Within r²SCAN+D3, F4 Sn1 (I4/mmm) is found to have a theoretical band-gap energy of 4.22 eV. alpha-Sm (R-3m) was studied in PBE+D3 (remark: 4f moments left out), where its magnetic moment per atom equals 0.00 μ_B/atom. Within r²SCAN+D4, C14 LaOs2 is found to have a volume per atom of 19.0 Å³ per atom. Experimentally, LaOs2 (Fd-3m) has a volume of 19.29 Å³/atom (diffraction). Within optB88-vdW, MnP-type CoP is found to have a lattice parameter along the a axis of 5.094 angstrom, a b of 3.286 angstrom and a c lattice constant of 5.566 angstrom. Experimentally, it has a = 5.6 Å (oP8, on the paper's own axes). Bi1 P1 S4 (Ibca) was studied in revTPSS, where its E_form equals -0.34 eV atom⁻¹. MoPt2-type VPt2 (Immm) was studied in LAK (remark: in its own antiferromagnetic order), where its magnetic moment per atom equals 0.00 μ_B/atom. MnP-type NiSi was studied in r²SCAN0, where its C33 equals 270 GPa, its C44 equals 144 GPa and its C66 equals 158 GPa. Within LAK, scheelite-type PbWO4 (I4_1/a) is found to have an E_form of -2.23 eV atom⁻¹. Experiment gives it a formation enthalpy of -1122 kJ/mol (298 K). Cu2 S4 Sn1 Tl2 (Ibam) (on the r2SCAN structure) was studied in r²SCAN with independent particles and HSE06's gap, where absorption reaches 1 per μm (remark: by direct transitions alone, 0.64 eV above the indirect gap), where its theoretical optical bandgap equals 1.68 eV. Experiment gives it a band gap of 1.4 eV (powder). Within r²SCAN+rVV10, ω-WB2 is found to have a G_iso of 242 GPa, an E_iso of 587 GPa, an orientation-averaged Poisson's ratio of 0.213, a C11 of 631 GPa, a C12 of 150 GPa and a C13 of 199 GPa. LiZnN (F-43m) (on the r2SCAN structure) was studied in HSE06 with spin-orbit coupling, where its theoretical minimum direct energy gap equals 1.90 eV. When it is measured, the band gap is 1.91 eV (at an unstated temperature). Within PBEsol, Pb3(B3O7)(NO3) (Pnma) is found to have a volume per atom of 13.6 Å³ per atom. In experiments on Pb3(B3O7)(NO3) (Pnma), the volume is 13.46 Å³/atom (293 K, diffraction). B1 SmTe (4f electrons in the valence) was studied in B3LYP, where its m_spin(Sm) equals 5.94 Bohr magnetons. Tl3AsS4 (Pnma) was studied in rev-vdW-DF2, where its volume per atom equals 27.7 Å³ per atom. Experiment gives it a volume of 27.39 Å³/atom (diffraction). Within revTPSS, chalcopyrite MnGeP2 is found to have an E_form of -0.04 eV atom⁻¹. Within r²SCAN, Cl1 Li1 O4 (Pnma) is found to have a volume per atom of 11.8 Å³ per atom. When it is measured, the volume is 12.05 Å³/atom (diffraction). Within LAK, B1 Na1 O2 (R-3c) is found to have an E_form of -2.44 eV atom⁻¹. In the lab, it shows a formation enthalpy of -977 kJ/mol, or -2.531 eV/atom (298 K). beta-FeSO4 was studied in optB86b-vdW, where its volume per atom equals 11.8 Å³ per atom. As measured, it has a volume of 11.81 Å³/atom (293 K, diffraction). GdScS3 (Pnma) was studied in HSEsol, where its theoretical minimum direct energy gap equals 2.80 eV. Experimentally, it has a band gap of 2.1 eV (optical band gap). Within HSEsol, Au1 Se1 (C2/m) is found to have a volume per atom of 23.9 Å³ per atom. Experimentally, it has a volume of 23.02 Å³/atom (diffraction). Within r²SCAN0, Al is found to have a Debye temp. of 540 K. When it is measured, the Debye temperature is 395 K (from electrical resistivity). sapphire (Al2O3) (on the r2SCAN structure) was studied in QSGW, where its theoretical band-gap energy equals 11.02 eV. In the lab, Al2O3 (R-3c) shows a band gap of 8.8 eV (α (sapphire)). Within r²SCAN, Ca1 O3 Pt1 (Cmcm) is found to have a theoretical minimum direct energy gap of 1.76 eV. B2 ScAg (Pm-3m) was studied in r²SCAN+D4, where its volume per atom equals 19.7 Å³ per atom. Experiment gives it a volume of 19.86 Å³/atom (diffraction).